Computed values

K2PbCoCl6 (P-1, no. 2)
functional: r2SCAN+U+rVV10
effective mass of electrons: 18.00 m_0

Y4IrAl3 (Pmm2, no. 25), iridium-193 Mössbauer spectra
functional: r2SCAN meta-GGA
isomeric shift of iridium referred to Ir metal: 1.77 mm/s

Li2Sc2ZrS6 (C2/m, no. 12)
functional: r2SCAN meta-GGA
ΔE(VB1–VB2): 0.00 eV

Ba2CdReO6 (Fm-3m, no. 225)
functional: r2SCAN meta-GGA
abs(m_spin) on Re (SOC): 0.42 μB
total ms (with SOC): 0.95 μB per formula unit

Ba3Gd4O9 (R32, no. 155)
functional: r2SCAN meta-GGA
VB1–VB2 splitting in the spin channel of the VBM: 0.03 eV

Na2SnS3·7H2O (P-1, no. 2)
functional: r2SCAN+rVV10
Sn 5s orbital occupancy per atom: 1.2
mean energy of the filled tin 5s states measured from the valence band edge: -7.65 eV
Sn 5p orbital occupancy per atom: 1.9
mean energy of the filled tin 5p states measured from the valence band edge: -4.71 eV
O 2p orbital occupancy per atom: 5.0
mean energy of the filled oxygen 2p states measured from the valence band edge: -4.33 eV

La2Zn2Ge (C2/m, no. 12)
functional: r2SCAN meta-GGA
avg. Bader vol. (La): 25.7 Å3
avg. Bader vol. (Zn): 23.9 Å3
avg. Bader vol. (Ge): 27.1 Å3

Sr2MnNbO6 (I4/mmm)
functional: r2SCAN+U
hole effective mass in the ab plane: 1.9 m_0
hole eff. mass (c direction): 0.32 m_0

La6Pd5Pt (Immm, no. 71)
functional: r2SCAN meta-GGA
E_form: -0.84 eV per atom

Zr3Zn2Ga4 (C2/m, no. 12)
functional: r2SCAN meta-GGA
worst-axis ρ0λ: 39.8 ×10⁻¹⁶ Ω m²

K4OBrCl (Cmcm, no. 63)
functional: r2SCAN+rVV10
unsigned quadrupole coupling constant (QCC) of Br: 19.3 MHz
highest Br NQR frequency: 9.71 MHz
Vzz at the Cl nucleus: -0.95 ×10²¹ V/m²
Cl-site field-gradient asymmetry parameter: 0.23
unsigned quadrupole coupling constant (QCC) of Cl: 1.88 MHz
highest Cl NQR frequency: 0.948 MHz

Cs4U2V2O13 (Pmmn, no. 59)
functional: r2SCAN shifted to the HSE06 gap
refractive index for 589 nm light polarised parallel to the a-axis: 1.93
nb(589 nm): 1.86
refractive index at 589 nm for light polarized along c: 1.91

BiMgPtO6 (P42nm, no. 102)
functional: r2SCAN meta-GGA
O 2p orbital occupancy per atom: 5.0
centre of gravity of the occupied O 2p states with respect to the Fermi energy: -3.13 eV

rhombohedral B4C (R-3m)
functional: r2SCAN shifted to the HSE06 gap
ordinary index no at 589 nm (E ⊥ c): 2.78
refractive index at 589 nm for light polarized along c: 3.13
experiment: refractive index = 3.231 (trigonal, at 589 nm), refractive index = 3.19 (at 18500 nm)

cubic perovskite rubidium calcium hydride
functional: r2SCAN meta-GGA
average Rb Bader charge: 0.79 e
average Ca Bader charge: 1.51 e
average H Bader charge: -0.77 e

YZrZn10 (Pmmm, no. 47)
functional: r2SCAN meta-GGA
worst-axis ρ0λ: 22.1 ×10⁻¹⁶ Ω m²

Rb2PbZnF6 (Fm-3m, no. 225)
functional: r2SCAN shifted to the HSE06 gap
absorption threshold for vertical transitions at α = 10 μm⁻¹: 6.30 eV
linear absorption coefficient (direct transitions, 589 nm): 0.00 per μm
maximum theoretical PV efficiency for a 0.5-micrometer-thick absorber (direct absorption only): 0.0 %

Sn2P2Se6 (tin hexaselenohypodiphosphate) (Pc, no. 7)
functional: r2SCAN+rVV10
average Sn Bader charge: 0.99 e
average P Bader charge: 0.41 e
average Se Bader charge: -0.47 e

Pd8InSb2 (C2/m, no. 12)
functional: r2SCAN meta-GGA
imaginary part of the interband dielectric function at 0.5 eV: 100
imaginary part of the interband dielectric function at 0.75 eV: 45
imaginary part of the interband dielectric function at 1 eV: 27
imaginary part of the interband dielectric function at 1.25 eV: 25
imaginary part of the interband dielectric function at 1.5 eV: 24
imaginary part of the interband dielectric function at 2 eV: 18

Ti5Ga2Sb (I4/mcm, no. 140)
functional: r2SCAN meta-GGA
N(EF) including spin-orbit coupling: 0.78 per eV per atom

Rb5CrCl8 (Cmmm, no. 65)
functional: HSE06 hybrid DFT
largest magnitude of the magnetisation integrated over one Cr-centred atomic sphere: 2.79 μB

TaC10N2H10Cl4 (C2/m)
functional: r2SCAN+rVV10
V/N: 12.0 Å³ per atom
experiment: volume = 12.64 Å³/atom (295 K, diffraction)

Ba4ZrN4 (P-1, no. 2)
functional: r2SCAN meta-GGA
inverse volume compressibility: 54.4 GPa

Cs3Mg2PaS6 (C2/m)
functional: HSE06 hybrid DFT
computed bandgap energy: 3.35 eV

CaPdCuAl (R3m, no. 160)
functional: r2SCAN meta-GGA
V/N: 20.0 Å³ per atom

SeF (P1, no. 1)
functional: r2SCAN+rVV10
elastic stiffness constant C45: -0.2 GPa
elastic stiffness constant C46: 1.4 GPa
elastic stiffness constant C56: -2.5 GPa

ZnAl2S4 (zinc aluminum sulfide) (I-42m, no. 121)
functional: r2SCAN meta-GGA
average Zn Bader charge: 0.96 e
average Al Bader charge: 2.34 e
average S Bader charge: -1.41 e

LaHfAuAs3 (P21/m, no. 11)
functional: r2SCAN meta-GGA
imaginary part of the interband dielectric function at 3 eV: 14
imaginary part of the interband dielectric function at 5 eV: 9.2

CaTe (calcium monotelluride) (Pm-3m, no. 221)
functional: r2SCAN+rVV10
E_form: -1.58 eV per atom
experiment: CaTe (Fm-3m): formation enthalpy = -272.1 kJ/mol, or -1.41 eV/atom

BaCaNiGa (R3m, no. 160)
functional: r2SCAN+rVV10
plasma energy ħω_p: 2.74 eV
rms band velocity at the Fermi level: 3.12 ×10⁵ m/s
ρ0 × λ: 23.5 ×10⁻¹⁶ Ω m²
smallest principal plasma frequency: 1.39 eV
highest plasma frequency ωp in any direction: 3.21 eV
ρλ along the most favorable axis: 18.3 ×10⁻¹⁶ Ω m²

Cs3B6H12Se4Br (P63mc)
functional: r2SCAN meta-GGA
ΔE(VB1–VB2): 0.00 eV

LiCa2HgF8 (P-1, no. 2)
functional: r2SCAN meta-GGA
effective mass of holes at 9° to the ac-plane normal: 4.8 m_0
hole effective mass at 16° from the c axis: 7.0 m_0
effective hole mass along a direction 15° from the a axis: 15 m_0